How well do first-principles methods describe C8H5BrO4 (P-1)?

Volume. In the lab it is 11.15 Å³/atom (150 K, diffraction). Calculations give 10.56 Å³/atom with r²SCAN+rVV10.